Ti-Rh-Al compound TiRhAl2 (space group R-3m, rhombohedral) by PBE -> mean density of states in a window of roughly ±0.2 eV centred on EF 0.987 states/eV per atom, mean magnitude of the group velocity on the Fermi surface 2.909 10⁵ m/s, Drude plasma energy ħω_p averaged over directions 4.460 eV, intraband plasma frequency ωp (E ∥ ab) 4.517 eV, intraband plasma frequency ωp (E ∥ c) 4.344 eV, ρ0λ averaged over transport directions 9.038 10⁻¹⁶ Ω m²
Ba2Bi2O2Se3 (space group C2/m) by PBEsol -> me* 0.33 m₀
yttrium aluminum nitride YAlN2 (space group P3m1, trigonal) by SevenNet-l3i5+D3(BJ) (machine-learned potential) -> softest optical mode frequency at q = 0 (negative if unstable) 162.7 cm^-1
Bi2GeTe4, two-dimensional structure, both in-plane lattice constants changed by +6% by PBE -> ⟨dNN⟩ 3.101 Å, thickness t measured between outermost atomic centres 10.71 Å, minimum first-shell distance around Te 2.943 Å, largest Te–ligand distance in the first coordination shell 3.440 Å
NbP (niobium phosphide) (space group I41md, tetragonal), (001)-plane biaxial strain: +0.8% by PBEsol (remark: without LO-TO splitting) -> highest phonon wavenumber at q = 0 (without LO–TO splitting) 388 cm^-1; vs measured: unstrained NbP (non-centrosymmetric body-centred tetragonal (NbAs type), I41md): highest zone-centre phonon = 389.2 cm⁻¹ (single crystal, 300 K, polarized micro-Raman)
GaAs (space group Fm-3m), on the lattice of InAs by PBE -> mean density of states in a window of roughly ±0.2 eV centred on EF 0.727 states/eV per atom, mean magnitude of the group velocity on the Fermi surface 8.185 10⁵ m/s
W2GeSiO8 (space group Pmmm) by PET-OMAD-S (machine-learned potential) -> G_VRH 129.8 GPa, E_Hill 332.4 GPa, ν_VRH 0.281, polycrystalline longitudinal sound velocity 7.195 km s⁻¹, polycrystalline shear wave velocity 3.974 km s⁻¹, Debye temperature from elastic constants 611.1 K
AlAs2In5P4 (space group P3m1, trigonal), (0001)-plane biaxial strain: -2% by LDA -> calculated smallest valence-to-conduction band gap at the same k-point 0.353 eV
Li8HfO6 (space group R-3) by HSE06@PBE -> calculated smallest valence-to-conduction band gap at the same k-point 7.442 eV
Ga2NP (space group P3m1, trigonal), at the lattice parameters of Al2NP by PET-OMat-S (machine-learned potential) -> softest optical mode frequency at q = 0 (negative if unstable) 85.87 cm^-1
Co-Ni-Sn compound Co2NiSn (space group F-43m, cubic) by r2SCAN -> magnetization M 0.91 Bohr magnetons per atom
BaSrTi2O6 (BST50) (space group Cm, monoclinic) by r2SCAN -> calculated smallest valence-to-conduction band gap at the same k-point 2.693 eV; vs measured: BaSrTi2O6 (alloy, Pm-3m): smallest direct gap = 3.96 eV (film, optical transmittance)
CsNaPb2Br6 (space group P4/mmm), at 1 GPa by PBEsol -> a 5.768 Å, c-axis lattice parameter 11.56 Å, ρ 4.529 g/cm^3, ⟨dNN⟩ 3.107 Å, minimum first-shell distance around Cs 4.079 Å, largest Cs–ligand distance in the first coordination shell 4.242 Å
scandium indium aluminum nitride ScInAlN3 (space group Cm, monoclinic) by vdW-DF-C09 (remark: doubtful) -> hole effective mass mh* harmonically averaged over directions 1.257 m₀
Rh-Co compound RhCo (space group Cmmm, orthorhombic) by PET-OMat-S (machine-learned potential) -> heat of formation 0.23 eV per atom
MoS2Se2Ta (space group P-6m2, hexagonal), at the lattice parameters of MoReS2Se2 by r2SCAN -> N(EF) 0.433 states/eV per atom